Computed values

With SevenNet-l3i5 (machine-learned potential), we obtain for Ru2LaKO6 (P4/mmm) (-1% biaxial strain parallel to (100)) an atomic volume of 12.5 Å3/atom.
With PBEsol, we obtain for AlIn5Sb2As4 (Pmm2) an atomic volume of 29.3 Å3/atom.
Calculations on defect chalcopyrite Ga2CdTe4 with PET-OMAD-S+D3(BJ) (machine-learned potential) yield an atomic volume of 29.6 Å3/atom. In the lab, it shows a volume of 31.32 Å³/atom (diffraction).
With SevenNet-l3i5 (machine-learned potential), we obtain for ordered Hf0.5Zr0.5O2 (P2_1/c) an atomic volume of 13.0 Å3/atom.
With MACE-MPA-0 (machine-learned potential), we obtain for Sn2In3Pt3 (Pmm2) (+0.5% biaxial strain parallel to (100)) an atomic volume of 23.0 Å3/atom.
Calculations on Ni3Co2Fe5 (P4/mmm) with EAM (force field) yield an atomic volume of 11.4 Å3/atom.
Calculations on CaSi2 (P4_132) with PBEsol yield an atomic volume of 21.0 Å3/atom. Experiment gives CaSi2 (P-3m1) a volume of 22.25 Å³/atom (diffraction).
With PET-OMAD-S (machine-learned potential), we obtain for Ge2SiN4 (Pm) an atomic volume of 11.7 Å3/atom.